crystal; space group; case; theory; remark; result; experiment
HfNbCrN3; P3m1; +2% uniaxial strain along [0001], other dimensions held; PBE; -; "density of states within about 0.2 eV of the Fermi level 0.335 states/eV per atom; spin polarisation near the Fermi level -5.13 %; largest spin moment on one atom 2.387 μB"; -
TaVC2; P4/mmm; -; PBE; -; "density of states within about 0.2 eV of the Fermi level 0.493 states/eV per atom; mean Fermi velocity 5.294 10⁵ m/s"; -
Ruddlesden-Popper Sr₂ZrO₄; -; under biaxial strain of +0.8% in the (001) plane; RPBE; -; calculated smallest direct gap 3.322 eV; -
cubic ZrO2; Fm-3m; -; HSE06@PBE; -; calculated smallest direct gap 5.592 eV; ZrO2 (monoclinic, P21/c): smallest direct gap 5.3 eV (electron energy loss spectroscopy)
beta-tin-type InSb; I-4m2; under biaxial strain of -0.8% in the (001) plane; PBE; -; calculated band gap 0.00 eV; unstrained InSb (cubic, F-43m): band gap 0.18 eV (300 K)
Lu₂V₁₇C₃; R-3m; -; PBE; -; "lattice constant a 8.939 Å; lattice constant c 13.42 Å"; -
ordered Ga₀.₅Al₀.₅N; Pmn2₁; -; PBEsol; -; "lowest optical phonon at the zone centre (negative if imaginary) 156.5 cm⁻¹; mean electronic relative permittivity 5.130; long-wavelength refractive index (mean over directions) 2.265"; Ga0.5Al0.5N (alloy, P63mc): electronic permittivity 4.4 (film, in the basal plane, infrared ellipsometry)
cubic PbHfO₃; Pm-3m; -; r2SCAN; -; "Poisson's ratio (Hill average) 0.277; longitudinal speed of sound in a polycrystal 5.519 km/s; transverse speed of sound in a polycrystal 3.066 km/s; elastic Debye temperature 422.0 K"; -
AgBiO₂; R-3m; -; MACE-MPA-0 (machine-learned potential); -; volume 15.9 Å³ per atom; -
LaTlSSe; R3m; -; MACE-MPA-0 (machine-learned potential); -; lowest optical phonon at the zone centre (negative if imaginary) 37.12 cm⁻¹; -
MnO2; P42nm; -3% biaxial strain in the (001) plane; PBE; -; "hole mass (harmonic mean over directions) 2.063 m_e; largest spin moment on one atom 2.503 μB; mean in-plane stress, positive in tension -12.17 GPa"; unstrained MnO2 (rutile, P42/mnm): ordered moment 2.34 μB (for Mn, neutron scattering)
alpha-cristobalite AlPO₄; -; -; SevenNet-0 (machine-learned potential); -; volume 15.8 Å³ per atom; AlPO4 (P3121): volume 12.86 Å³/atom (diffraction)
ordered Ge₀.₅Si₀.₅O₂; C2/m; -; vdW-DF-cx; -; hole mass (harmonic mean over directions) 1.286 m_e; -
CaF2-type CoSi₂; -; under biaxial strain of +2% in the (001) plane; GFN1-xTB (tight binding); without LO-TO splitting; highest zone-center phonon 338 cm⁻¹; -
PbSnSSe; Amm2; -3% [100] uniaxial strain; LDA; doubtful; hole mass (harmonic mean over directions) 0.148 m_e; -
ordered InP₀.₅As₀.₅; P3m1; -; PBEsol; -; bulk modulus 59 GPa; -
Y2HfSiO7; Cm; +1% uniaxial strain along [001]; MACE-MPA-0 (machine-learned potential); -; volume 15.0 Å³ per atom; -
wurtzite AlSb; -; +2.25% shear deformation between [11-20] and [0001]; PBEsol; -; "mean distance to the nearest neighbour 2.658 Å; shortest distance from Sb to its first shell of neighbours 2.658 Å; longest distance from Sb to its first shell of neighbours 2.673 Å"; -
ZrNb₃O₈; Pmmm; -; MACE-MPA-0 (machine-learned potential); -; volume 12.5 Å³ per atom; -
TaNi₂; I4/mmm; at p = 10 GPa; PBEsol; doubtful: differences from other cells or methods may come from unequal k-meshes, smearings or other settings; lowest optical phonon at the zone centre (negative if imaginary) 189.3 cm⁻¹; -
TaOs₂Al; Fm-3m; -; PBE; without LO-TO splitting; highest zone-center phonon 300 cm⁻¹; -
Sr₂TiPbO₆; Amm2; at p = 12 GPa; PBE; -; "lattice constant a 7.969 Å; lattice constant b 5.734 Å; lattice constant c 5.725 Å; density 6.682 g/cm³; mean distance to the nearest neighbour 2.064 Å; shortest distance from Sr to its first shell of neighbours 2.620 Å"; -
FeCo₃; P4/mmm; under biaxial strain of +2% in the (100) plane, other dimensions fixed; AM05; -; magnetic moment 1.91 μB per atom; -
PbGeP₂; P3m1; lattice fixed to that of PbSiP₂; LDA; -; calculated band gap 0.00 eV; -
GaY₃N₄; P-43m; -; r2SCAN; -; volume 16.4 Å³ per atom; -
GeCSi₂O₈; C2; -; PBE; -; calculated band gap 4.51 eV; -
Ge₇Si₅; Cm; -; rev-vdW-DF2; -; hole mass (harmonic mean over directions) 0.125 m_e; -
PbZnSe2; R-3m; -; LDA; -; "shear modulus (Hill average) 12.62 GPa; Young's modulus (Hill average) 33.06 GPa; elastic constant C11 72.73 GPa; elastic constant C12 27.28 GPa; elastic constant C13 17.80 GPa; elastic constant C33 26.61 GPa"; -
GaAl2P3; C2221; -; GFN1-xTB (tight binding); -; volume 21.8 Å³ per atom; -
ZrTiNb4N6; C2; at 6 GPa; SCAN; -; density of states within about 0.4 eV of the Fermi level 0.348 states/eV per atom; -
2H-WSe₂; -; -; PBE+D3(BJ); -; "lattice constant a 3.277 Å; lattice constant c 12.77 Å; density 9.553 g/cm³; mean distance to the nearest neighbour 2.534 Å; shortest distance from Se to its first shell of neighbours 2.534 Å; longest distance from Se to its first shell of neighbours 2.534 Å"; a = 3.282, c = 12.96 Å (2H hexagonal, quoted from earlier work), density 9.2 g/cm³
L12 PtFe₃; Pm-3m; -; PBEsol; -; magnetic moment 2.15 μB per atom; saturation moment per atom 2.15 μB